Calculated properties

1. tetragonal Ca2ZnGaAsO3 in P4/nmm: r²SCAN formation energy -2.09 eV/atom
2. tetragonal Cr8Mn intermetallic in I4/mmm: r²SCAN density 6.62 g/cm³, energy above competing phases 18 meV/atom, cohesive energy 3.44 eV/atom, states at Fermi level 0.37 per eV per atom
3. La3Tm2Ru2 in C2/c, (111) surface: r²SCAN surface energy 0.89 J/m2
4. cubic Ba4Nb6O19 (barium niobium oxide) in I23: HSE06 calculated least direct gap 2.82 eV, calculated band gap with spin-orbit coupling 2.80 eV, density 5.29 g/cm³, energy above competing phases 49 meV/atom
5. HfTi36Si17N18 in P-6m2: GGA-PBEsol net magnetic moment 0.00 μB/atom
6. cubic Sc2MnRh intermetallic in Fm-3m: r²SCAN net magnetic moment 1.00 μB/atom
7. tetragonal Cs2Ba17Ti2O20 (cesium barium titanium oxide) in P4mm: HSE06 calculated band gap 0.00 eV
8. orthorhombic AgCrO4 (silver chromium oxide) in Pnma: r2SCAN+U shear modulus 21 GPa, Young's modulus 54 GPa
9. Nb5Ge4 in P1: r²SCAN volume 17.1 Å³/atom
10. Cu15O8 in R-3m, (0001) surface: r²SCAN surface energy 0.72 J/m2
11. orthorhombic BaTm2O4 (barium thulium oxide) in Pnma, (001) slab: r²SCAN surface energy 1.00 J/m2
12. monoclinic Sc3Mg12Si (scandium magnesium silicide) in P21/m: r²SCAN formation energy -0.09 eV/atom
13. scheelite-type BiAsO4: r²SCAN electronic permittivity by r2SCAN 4.95
14. LaB2C in Pbam, (121) surface: r²SCAN work function 2.50 eV
15. monoclinic PbTiO4 (lead titanium oxide) in P21/c: HSE06 calculated least direct gap 2.47 eV, calculated band gap with spin-orbit coupling 2.29 eV
16. hexagonal Ba6Sc2Ti4O17 (barium scandium titanium oxide) in P63/mmc, (0001) slab: r²SCAN ionization energy 5.49 eV
17. LuAlO3 in Pnma, neutral O vacancy, O-rich: HSE06 formation energy 6.81 eV
18. Ni2GeO4 in Pnma: r2SCAN+U calculated band gap 2.99 eV
19. L21 Ru2HfAl: r²SCAN root-mean-square Fermi velocity 3.87 10⁵ m/s, plasma frequency along a 4.77 eV, plasma frequency along b 4.77 eV, plasma frequency along c 4.77 eV
20. RbCu3Se2 in P-3m1: r²SCAN formation energy -0.51 eV/atom
21. triclinic Cd3Zn4Al4Se12 (cadmium zinc aluminum selenide) in P1: r²SCAN formation energy -0.86 eV/atom
22. tetragonal CdInGaGeN4 in I-4, neutral Ga monovacancy, gallium-rich environment: r²SCAN formation energy 7.36 eV
23. orthorhombic BiO2 (bismuth oxide) in Pna21: r²SCAN volume 14.8 Å³/atom; vs measured: BiO2 (P21/m): volume 23.80 Å³/atom (298 K, diffraction)
24. (11-20) hexagonal BN surface in P63mc: r2SCAN+D4 surface energy 2.96 J/m2
25. hexagonal AlTe (aluminum telluride) in P63/mmc: r²SCAN bulk modulus 18 GPa
26. ScAlO3 perovskite in Pnma: HSE06, of the electrons alone, at long wavelengths birefringence 0.047, refractive index 1.967
27. alpha-BaZr(PO4)2: r²SCAN shear modulus 36 GPa, Young's modulus 91 GPa
28. orthorhombic AuO2 (gold oxide) in Pnma, (101) slab: r2SCAN+rVV10 surface energy 0.47 J/m2
29. Ir4Si3As2Te3 in C2, (111) surface: r2SCAN+rVV10 (remark: may be polar) surface energy 1.43 J/m2
30. tetragonal MgTe (magnesium telluride) in P42/mnm: HSE06 calculated band gap 3.32 eV; vs measured: MgTe (phase not stated): band gap 3.49 eV
31. hexagonal Zr6MnBi2 intermetallic in P-62m: r²SCAN density 8.30 g/cm³, energy above competing phases -25 meV/atom, cohesive energy 5.00 eV/atom, states at Fermi level 0.55 per eV per atom
32. cubic Ir32ZnAl31 intermetallic in Im-3m, H in an interstitial position: r²SCAN binding energy of one added H atom -1.58 eV, volume that one added H atom takes up 4.6 Å³, change of the cell's net moment with one H atom added 0.00 μB